First-principles data

CuCo2S4 (space group Fd-3m), at 5 GPa; DFT (PBEsol); average volume per atom: 14.0 Å3/atom [lab value: CuCo2S4 (Fd-3m) at ambient pressure: volume = 15.14 Å³/atom (diffraction)]